First-principles data

We ran DFT (PBE) on Sr2AgGaO4 (P4/mmm) and found that its crystallographic density Dx is 5.506 g/cm^3, its mean nearest-neighbour distance is 2.146 Å, its a-axis length is 3.842 Å, its lattice parameter c is 8.516 Å and its mean distance d_avg of the 6 nearest atoms from the Ga site is 2.017 Å.
We ran HSE06@PBE on tetragonal AlIn2P2As (I-4m2) and found that its theoretical bandgap energy is 1.63 eV.
When La2CoPtSi2 (Pmmn) is calculated with DFT (PBE), the largest single-site spin moment (m_max) is 0.020 Bohr magnetons.
We ran DFT (PBEsol) on tetragonal CeAlGe (cerium aluminum germanide) (I41md) (uniaxially strained by +1.5% along [100]) and found that its lattice parameter c is 14.68 Å, its crystallographic density Dx is 6.113 g/cm^3, its mean nearest-neighbour distance is 2.694 Å, its minimum first-shell distance around Al is 2.434 Å, its maximum first-shell Al–neighbour separation r_max is 2.447 Å and its ⟨ε⊥⟩ is -0.458 %. As measured, unstrained CeAlGe (I41md) has a = 4.285, c = 14.702 Å (powder X-ray diffraction).
When rhombohedral TiCu intermetallic (R-3m) is calculated with DFT (PBEsol), the heat of formation is 0.11 eV atom⁻¹. In the lab, TiCu (P4/nmm) shows a formation enthalpy of -22.2 kJ/mol (powder, calorimetry).
We ran PET-MAD-S 1.6 (machine-learned potential) on PtAu (P-6m2) and found that its average volume per atom is 16.5 Å³/atom.
We ran DFT-LDA on trigonal ordered Ge0.625Si0.375 (P3m1) (+1.5% (0001) biaxial strain, out-of-plane dimension fixed) and found that its lowest zone-center optical phonon frequency (negative if imaginary) is 56.13 cm^-1.
We ran DFT (PBEsol) on cubic perovskite strontium cobaltite (Pm-3m) (-1% (001) biaxial strain) and found that its magnetic moment is 0.48 μ_B/atom. Experiment gives unstrained SrCoO3 (cubic perovskite, Pm-3m) a saturation moment per atom of 0.5 μB.
When PtPb4 (Ccce) is calculated with rev-vdW-DF2, the theoretical bandgap energy is 0.00 eV. As measured, PtPb4 (tetragonal, related to C16, P4/nbm) has a band gap of 0 eV (a metal, no gap).
We ran MACE-MPA-0 (machine-learned potential) on tetragonal Sr2BiTaO6 (strontium bismuth tantalum oxide) (I4/m) and found that its heat of formation is -2.68 eV atom⁻¹.
We ran DFT (PBEsol) on monoclinic Y2ZrO5 (yttrium zirconium oxide) (C2/c) (+0.75% (001) biaxial strain) and found that its maximum first-shell Zr–neighbour separation r_max is 2.154 Å and its ε⊥ (normal to the (001) plane) is -0.815 %.
We ran DFT (PBE) on tetragonal yttrium tantalate (P-4m2) (remark: doubtful: it includes the strain energy of another functional's geometry) and found that its heat of formation is -3.09 eV atom⁻¹. Experiment gives YTaO4 (M' monoclinic, P2/c) a formation enthalpy of -2067 kJ/mol (powder, 298 K, oxide melt solution calorimetry with literature oxide enthalpies).
When hexagonal ordered Pd2Ge0.5Si0.5 (P-6m2) is calculated with DFT (PBE), the heat of formation is -0.44 eV atom⁻¹.
We ran DFT (PBE) on Ta3SnS6 (P63/mcm) (-2.4% biaxial strain in the (11-20) plane) (remark: doubtful) and found that its density of states within about 0.4 eV of the Fermi energy is 0.247 states/eV per atom.
We ran HSE06 hybrid DFT on rhombohedral CuZnSn2O6 (copper zinc tin oxide) (R3) (at a pressure of 16 GPa) and found that its theoretical bandgap energy is 0.00 eV.
When trigonal Zn3SeTe2 (P3m1) is calculated with r²SCAN+D3(BJ), the theoretical Eg^dir is 1.084 eV.
We ran DFT (PBE) on tetragonal Ni9Pt2Co intermetallic (P4/mmm) and found that its crystallographic density Dx is 11.49 g/cm^3, its mean nearest-neighbour distance is 2.517 Å, its a-axis length is 3.620 Å, its lattice parameter c is 10.78 Å and its mean distance d_avg of the 12 nearest atoms from the Co site is 2.503 Å.
When tetragonal Cs2HgInBr6 (cesium mercury indium bromide) (P4/mmm) is calculated with r2SCAN meta-GGA (remark: doubtful: it includes the strain energy of another functional's geometry), the heat of formation is -1.42 eV atom⁻¹.
We ran DFT (PBEsol) on a 2D form of BiInBr6 (bismuth indium bromide) (strained +4.8% along both in-plane axes) and found that its EA is 4.32 eV.
When AlN (F-43m) (-2% biaxial strain in the (111) plane) is calculated with MACE-MPA-0+D3(BJ) (machine-learned potential), the lowest zone-center optical phonon frequency (negative if imaginary) is 659.1 cm^-1.
When trigonal Ga5AlAs6 (gallium aluminum arsenide) (P3m1) (uniaxially strained by -1.6% along [1-100]) is calculated with HSE06@PBE, the theoretical bandgap energy is 0.95 eV.
When hexagonal Ba3Fe2Mn3O12 (barium iron manganese oxide) (P-62m) is calculated with PBE+U, the average volume per atom is 15.3 Å³/atom.
When rhombohedral CoNi2TeO6 (R3) (sheared by +1.5% between the [11-20] and [0001] axes) is calculated with DFT (PBE), the largest single-site spin moment (m_max) is 2.547 Bohr magnetons and the τ_shear is 0.868 GPa.
We ran DFT (PBE) on orthorhombic NiCo3Si8 (nickel cobalt silicide) (Cmmm) (+1.6% (010) biaxial strain, out-of-plane dimension fixed) and found that its mean nearest-neighbour distance is 2.337 Å, its minimum first-shell distance around Co is 2.332 Å and its maximum first-shell Co–neighbour separation r_max is 2.353 Å.